Q: What does Boltzmann equation in PET-MAD, on a structure that the potential relaxed and DFT didn't give for LuAuSn (F-43m) (temperature: 300)?
A: The relative coherence contribution to the lattice thermal conductivity at 300 K (BTE, machine-learned potential) is 0.90 %, the τ_4ph⁻¹/τ_tot⁻¹ for heat-carrying phonons at T = 300 K (machine-learned potential, Boltzmann equation) is 6.5 %, the MFP below which phonons contribute 50% of κ_lat at 300 K (ML potential, BTE) is 69.7 nm, the κph(300 K) along a from Boltzmann transport with a machine-learned force field is 7.18 W/m·K, the b-axis lattice thermal conductivity at 300 K (machine-learned interatomic potential, phonon BTE) is 7.18 W/m·K and the lattice thermal conductivity along the c axis at 300 K (BTE, MLIP) is 7.18 W/m·K.
As measured, LuAuSn (F-43m) has a thermal conductivity of 9 W/(m K) (polycrystal, 300 K, less the electrons' part, flash diffusivity with Dulong-Petit heat capacity).

Q: What does r²SCAN+rVV10 give for NaBaTaNbO5N (P4mm)?
A: The net magnetic moment μ is 0.00 Bohr magnetons per atom.

Q: What does r²SCAN+rVV10 give for ordered Ge0.75Si0.25S2 (001) (C2)?
A: The E_surf is 0.14 J m-2.

Task: estimate the r²SCAN+rVV10 result for BiSb4S8 (F-43m).
Answer: net magnetic moment μ 0.00 Bohr magnetons per atom

Task: estimate the r²SCAN+rVV10 result for the (411) surface of Ag3Ge5P6 (I-43m) (remark: perhaps lowered by a distortion).
Answer: E_surf 1.10 J m-2

Q: What does DFT (r2SCAN) give for Si3C4 (Pna2_1)?
A: The G is 36 GPa and the Young's modulus (Y) is 95 GPa.

Task: estimate the r²SCAN, from the optical spectrum result for NiCu3Ga4Al4 (R3m).
Answer: Drude plasma frequency 6.07 eV

Task: estimate the DFT (r2SCAN) result for MgSi3P2 (I-4m2).
Answer: E_f -0.27 eV/atom

Q: What does DFT (r2SCAN) give for Ag2BiHg2Al4SbTe6 (Pmm2)?
A: The E_f is -0.28 eV/atom.

Q: What does DFT (r2SCAN) give for open-framework Si (Si24) (Cmcm)?
A: The highest hole effective mass in any crystal direction is 0.61 mₑ, the splitting between the top two valence bands at the VBM is 0.36 eV, the minimum VB1–VB2 splitting over states near the VBM is 0.00 eV and the magnitude of the exchange splitting of the valence band edge is 0.00 eV.
As measured, Si (phase not stated) has a hole mass of 0.56 m_e (4.2 K).

Q: What does DFT (r2SCAN) give for Mg4Ti2Ta3N9 (P-3m1)?
A: The spectral bandwidth of optical hyperbolicity is 0.55 eV, the chroma in the L*a*b* color space is 15, the CIE 1976 lightness (L*) is 48, the a* value is 13, the colour coordinate b* is -7 and the minimum plasma energy over polarizations is 1.89 eV.

Task: estimate the optB86b-vdW result for ThCl2 (P63/mmc).
Answer: net magnetic moment μ 0.00 Bohr magnetons per atom

Q: What does hybrid DFT (HSE06) give for Zn5Ga16O2N18 (Cm)?
A: The calculated VBM–CBM gap is 2.14 eV.

Q: What does DFT (r2SCAN) give for LiPr4Ga12 (Im-3m)?
A: The ρ is 6.66 g/cm^3, the energy relative to competing phases is 100 meV per atom and the D(EF) is 0.48 per eV per atom.

Task: estimate the DFT (r2SCAN) result for Sc3ZrTc8 (P3m1).
Answer: G 31 GPa and Young's modulus (Y) 90 GPa

Q: What does DFT (r2SCAN) give for Ta2VB2 (201) (P4/mbm)?
A: The work function is 4.52 eV.

Task: estimate the DFT (r2SCAN) result for Li4Zr3S8 (R-3m).
Answer: E_f -1.71 eV/atom

Q: What does DFT (r2SCAN) give for alpha-As2Te3 (carriers: holes, per-atom: 0.1)?
A: The superconducting critical temperature Tc at a hole concentration of 0.1 per atom in r2SCAN is 2.9 K, the r2SCAN superconducting transition temperature from anisotropic theory with 0.1 holes per atom is 3.0 K, the r2SCAN electron-phonon coupling constant λ at a doping of 0.1 holes per atom is 0.76 and the ω_log (r2SCAN, 0.1 holes/atom) is 6.3 meV.

Q: What does DFT (r2SCAN) give for BaAg2O2 (100) (I4_1/amd) (remark: may be polar)?
A: The E_surf is 0.74 J m-2.

Task: estimate the DFT (r2SCAN) result for KTaSb2O6 (Pmm2).
Answer: ρ 5.63 g/cm^3, energy relative to competing phases 44 meV per atom and E_coh per atom 5.22 eV/atom

Q: What does r²SCAN+rVV10 give for GaSi4As (P6_3mc)?
A: The K0 is 89 GPa.

Q: What does DFT (r2SCAN) give for NiCu4Al5 (010) (C2/m) (spin-unpolarized)?
A: The work function is 4.77 eV.

Q: What does r²SCAN+rVV10 give for Te3Se (C2)?
A: The G is 15 GPa and the Young's modulus (Y) is 37 GPa.

Task: estimate the DFT (r2SCAN) result for Na2CaTi3W3FeCo5As9 (10-1) (Cm) (spin-unpolarized) (remark: may be polar).
Answer: E_surf 1.36 J m-2